CuAl2PN4 (Pmn2_1, No. 31) / r²SCAN / modulus of rigidity (G) 119 GPa / Young's modulus E 302 GPa
Cs8Ga27As19 (R3) / HSE06 / calculated smallest direct gap 0.90 eV
Sr5Nb2O10 (P1, No. 1) / HSE06 / calculated Eg 4.2 eV
MgHfNb6O11 (P21/m) / r²SCAN0 / calculated Eg 1.9 eV
OsSiTe (Pmn2_1, No. 31) / r²SCAN+rVV10 / net magnetic moment μ 0.0 μ_B/atom
Li2Sc3Zr5N9 (P2/m, No. 10), (001) face / r²SCAN / work function 1.4 eV
HfTaCuGe3Se (P4/nmm) / r²SCAN / calculated Eg 0.0 eV
Hf4Rh3Pt9 (Pm-3m, No. 221) / r²SCAN / net magnetic moment μ 0.0 μ_B/atom
Cr2NbO6 (P4_2/mnm, No. 136), (110) face / r²SCAN / work function 6.1 eV
Ti2GaAl4Ge (C2/m, No. 12) / PBEsol / compression modulus 115 GPa
zirconium trisulfide (ZrS3) (P2_1/m, No. 11) / r²SCAN+rVV10 / ionisation energy of a hydrogen-like donor 202.4 meV / aB* of a hydrogen-like donor 3.8 angstrom / static relative permittivity εr screening a point charge 9.6
half-Heusler ScAuSn (F-43m, No. 216), (100) face / r²SCAN / surface energy 1.3 J m-2
FeGeSi30 (P1, No. 1), manganese-on-iron substitution (Mn_Fe) / the study of a defect (r²SCAN, along one configuration coordinate) / Huang-Rhys factor of the defect 2.5 / room-temperature linewidth of the acceptor emission band 0.17 eV
LaSF (P4/nmm), (001) surface / r²SCAN / ionization potential (IP) 6.6 eV
TlCu2GeTe4 (I-42m, No. 121) / r²SCAN+rVV10 / compression modulus 45 GPa
Ti7C6N (C2/m, No. 12) / r²SCAN / compression modulus 269 GPa
Fe2ReIn (Cmcm) / r²SCAN (remark: with most of the surface rearranged) / crystal elongation from the Wulff construction 1 / area fraction of the dominant facet family in the Wulff shape 82 % / surface energy weighted by Wulff facet area fractions 0.51 J m-2
K2Ba2(O2)3 (I2_13, No. 199) / r²SCAN / net magnetic moment μ 0.0 μ_B/atom
BiVWO7 (P2_1, No. 4) / r²SCAN+rVV10 / net magnetic moment μ 0.0 μ_B/atom
K2Zn21Se22 (Pm) / HSE06 / calculated Eg 1.3 eV
Cu3Ga3Te4Se2 (C2, No. 5), (60-1) face / r²SCAN+rVV10 / surface energy 0.6 J m-2
AlGe2As (Pmn21) / r²SCAN+rVV10 / net magnetic moment μ 0.0 μ_B/atom
thorium pyrophosphate (ThP2O7) (P2_1, No. 4) / HSE06 / calculated smallest direct gap 7.32 eV
Rb4Li4Cu2Ga2Se5S3 (C2, No. 5), (12-1) face / r²SCAN (remark: may be polar) / surface energy 0.3 J m-2
Zn2Mo3O8 (P63mc), start: r²SCAN / G0W0 from r²SCAN / smallest direct quasiparticle gap from G0W0 on top of r2SCAN 2.94 eV / offset of the smallest direct gap above the band gap in G0W0 starting from r2SCAN 0.00 eV; vs measured: smallest direct gap 1.9 eV (single crystal, photoelectrochemical photocurrent spectrum)
YGe2 (Cmcm, No. 63), (130) face / r²SCAN / surface energy 0.9 J m-2
Al3TaN4 (P63/mmc), (10-12) surface / r²SCAN / surface energy 2.5 J m-2
Au3Ti6N4 (R3m) / r²SCAN / electron mean free path–resistivity product λρ_0 28.8 10⁻¹⁶ Ω m² / ρλ along the best axis 20.4 10⁻¹⁶ Ω m² / product of bulk resistivity and mean free path along the least favourable axis 163.4 10⁻¹⁶ Ω m² / net transport spin polarization along the majority-spin direction 0.00 %
WPt8Cu (I4/mmm, No. 139), (116) face / r²SCAN / surface energy 1.9 J m-2
K2TeO3 (P-3) / r²SCAN+rVV10 / self-trapped hole (STH) binding energy 0.55 eV / STH level depth 1.70 eV
W2Mo2C3 (P6_3/mmc, No. 194), (10-10) face / r²SCAN / surface energy 3.3 J m-2
Ti9O2N4 (P-3c1, No. 165), (10-13) face / r²SCAN / surface energy 2.3 J m-2